{"compound": "1T-TaS2", "space_group": "P-3m1", "system": "sheet, 2 layers", "method": "optB88-vdW", "density of electronic states g(E) within roughly 0.2 eV on either side of the Fermi level [states/eV per atom]": 0.521}
{"compound": "Ir1 O4 W1", "space_group": "Cmmm", "method": "DFT (PBE)", "density of electronic states g(E) within roughly 0.2 eV on either side of the Fermi level [states/eV per atom]": 0.278, "Voigt–Reuss–Hill shear modulus [GPa]": 92.41, "aggregate Young's modulus Y (VRH) [GPa]": 248.2}
{"compound": "Si8 Ta1 W3", "space_group": "Cmmm", "system": "(010)-oriented surface, 3.9 Å film", "method": "DFT (PBEsol)", "density of electronic states g(E) within roughly 0.2 eV on either side of the Fermi level [states/eV per atom]": 1.005}
{"compound": "Al2 Nb1 Ru4 Ti1", "space_group": "R-3m", "method": "DFT (PBE)", "density of electronic states g(E) within roughly 0.2 eV on either side of the Fermi level [states/eV per atom]": 0.545}
{"compound": "CsCl-type LiAg", "space_group": "Pm-3m", "system": "(110)-oriented surface, 4.4 Å film", "method": "LDA (VWN)", "remark": "doubtful", "density of electronic states g(E) within roughly 0.2 eV on either side of the Fermi level [states/eV per atom]": 0.328}
{"compound": "Bi3 Se4", "space_group": "R-3m", "method": "DFT (PBE)", "density of electronic states g(E) within roughly 0.2 eV on either side of the Fermi level [states/eV per atom]": 0.396}
{"compound": "hcp Ni", "experiment": "Ni (Fm-3m): ordered moment = 0.62 μB (for Ni, neutron scattering)", "method": "DFT (PBEsol)", "density of electronic states g(E) within roughly 0.2 eV on either side of the Fermi level [states/eV per atom]": 2.039, "average band velocity magnitude at EF [10⁵ m/s]": 2.131, "spin polarization near the Fermi level [%]": -83.75, "maximum site-projected spin moment [μ_B]": 0.708}
{"compound": "B1 ZrN", "method": "DFT-LDA", "density of electronic states g(E) within roughly 0.2 eV on either side of the Fermi level [states/eV per atom]": 0.338, "average band velocity magnitude at EF [10⁵ m/s]": 10.11}
{"compound": "Pt2Ni", "space_group": "P-3m1", "method": "DFT-LDA", "density of electronic states g(E) within roughly 0.2 eV on either side of the Fermi level [states/eV per atom]": 1.722, "average band velocity magnitude at EF [10⁵ m/s]": 3.223, "spin polarization near the Fermi level [%]": -37.29, "maximum site-projected spin moment [μ_B]": 0.734}
{"compound": "Bi2Te3-type In2Te3", "space_group": "R-3m", "system": "freestanding sheet, 1 layer", "method": "PBE+D3(BJ)", "density of electronic states g(E) within roughly 0.2 eV on either side of the Fermi level [states/eV per atom]": 0.392}
{"compound": "B2 Nb1 Ti1", "space_group": "Amm2", "method": "r2SCAN+rVV10+SOC", "density of electronic states g(E) within roughly 0.2 eV on either side of the Fermi level [states/eV per atom]": 0.380, "average band velocity magnitude at EF [10⁵ m/s]": 4.666}
{"compound": "Pd1 Ru1 Si4", "space_group": "R-3m", "system": "(11-20)-oriented surface, 8.1 Å film", "method": "revPBE", "density of electronic states g(E) within roughly 0.2 eV on either side of the Fermi level [states/eV per atom]": 0.433}
{"compound": "Ta2BP", "space_group": "R-3m", "system": "(11-20) surface, 8.3 Å film", "method": "DFT (PBEsol)", "density of electronic states g(E) within roughly 0.2 eV on either side of the Fermi level [states/eV per atom]": 0.562}
{"compound": "ZrSi2", "space_group": "Cmcm", "system": "(001) surface, 9.1 Å film", "method": "DFT (PBE)", "remark": "doubtful", "density of electronic states g(E) within roughly 0.2 eV on either side of the Fermi level [states/eV per atom]": 0.327}
{"compound": "Sb2 Ti1", "space_group": "I4/mcm", "system": "(101)-oriented surface, 8.8 Å film", "method": "r2SCAN meta-GGA", "density of electronic states g(E) within roughly 0.2 eV on either side of the Fermi level [states/eV per atom]": 0.613}
{"compound": "rutile VO2", "method": "r2SCAN meta-GGA", "remark": "doubtful", "density of electronic states g(E) within roughly 0.2 eV on either side of the Fermi level [states/eV per atom]": 0.826}
{"compound": "hexagonal NbSi2", "system": "(0001)-oriented surface, 4.4 Å film", "method": "DFT-LDA", "density of electronic states g(E) within roughly 0.2 eV on either side of the Fermi level [states/eV per atom]": 0.619}
{"compound": "RuNiGeSi", "space_group": "P21", "method": "DFT (PBEsol)", "remark": "doubtful", "density of electronic states g(E) within roughly 0.2 eV on either side of the Fermi level [states/eV per atom]": 0.170}
{"compound": "N2 Nb1 Ta1", "space_group": "Imm2", "system": "(100)-oriented surface, 8.9 Å film", "method": "DFT (PBE)", "density of electronic states g(E) within roughly 0.2 eV on either side of the Fermi level [states/eV per atom]": 0.538}
{"compound": "Al3 Hf1 Ni3 Zr2", "space_group": "Amm2", "system": "(010)-oriented surface, 11.9 Å film", "method": "DFT (PBE)", "density of electronic states g(E) within roughly 0.2 eV on either side of the Fermi level [states/eV per atom]": 0.695}
{"compound": "Pt1 Te1", "space_group": "R-3m", "system": "(11-20)-oriented surface, 7.9 Å film", "method": "DFT (PBE)", "density of electronic states g(E) within roughly 0.2 eV on either side of the Fermi level [states/eV per atom]": 0.485}
{"compound": "NiCoS2", "space_group": "P-3m1", "system": "(10-10) surface, 11.6 Å film", "method": "DFT-LDA", "density of electronic states g(E) within roughly 0.2 eV on either side of the Fermi level [states/eV per atom]": 0.851}
{"compound": "MoGeSi", "space_group": "I4mm", "system": "(110) surface, 11.6 Å film", "method": "DFT (PBEsol)", "density of electronic states g(E) within roughly 0.2 eV on either side of the Fermi level [states/eV per atom]": 0.584}
{"compound": "RuNi", "space_group": "C2/m", "system": "(100) surface, 16.7 Å film", "method": "PBE+D2", "density of electronic states g(E) within roughly 0.2 eV on either side of the Fermi level [states/eV per atom]": 1.235}
{"compound": "AlB2-type HfB2", "space_group": "P6/mmm", "system": "(11-20) surface, 9.4 Å film", "method": "vdW-DF", "density of electronic states g(E) within roughly 0.2 eV on either side of the Fermi level [states/eV per atom]": 0.479}
{"compound": "Hf1 N2 Zr1", "space_group": "P4/mmm", "method": "WC", "density of electronic states g(E) within roughly 0.2 eV on either side of the Fermi level [states/eV per atom]": 0.310, "average band velocity magnitude at EF [10⁵ m/s]": 10.23}
{"compound": "Ru2 Ta1 Ti1", "space_group": "P4/mmm", "system": "(110)-oriented surface, 6.5 Å film", "method": "rev-vdW-DF2", "density of electronic states g(E) within roughly 0.2 eV on either side of the Fermi level [states/eV per atom]": 0.797}
{"compound": "NiZnAl4", "space_group": "I422", "method": "DFT-LDA", "density of electronic states g(E) within roughly 0.2 eV on either side of the Fermi level [states/eV per atom]": 0.353}
{"compound": "Mo1 Na1 O2", "space_group": "R-3m", "system": "(11-20)-oriented surface, 8.5 Å film", "method": "DFT (PBE)", "density of electronic states g(E) within roughly 0.2 eV on either side of the Fermi level [states/eV per atom]": 0.354}
{"compound": "Co", "system": "thin (0001)-oriented layer, about 10 Å thick, with Cu for the outermost Co", "method": "DFT (PBE)", "density of electronic states g(E) within roughly 0.2 eV on either side of the Fermi level [states/eV per atom]": 0.809, "spin polarization near the Fermi level [%]": -59.11, "maximum site-projected spin moment [μ_B]": 1.607}
{"compound": "C1 Ge3 Si2", "space_group": "Imm2", "system": "(100)-oriented surface, 5.5 Å film", "method": "r2SCAN meta-GGA", "density of electronic states g(E) within roughly 0.2 eV on either side of the Fermi level [states/eV per atom]": 0.341}
{"compound": "Cd1 Sr1", "system": "thin (110)-oriented layer, about 11 Å thick, with La for the outermost Sr", "method": "LDA (VWN)", "density of electronic states g(E) within roughly 0.2 eV on either side of the Fermi level [states/eV per atom]": 0.881}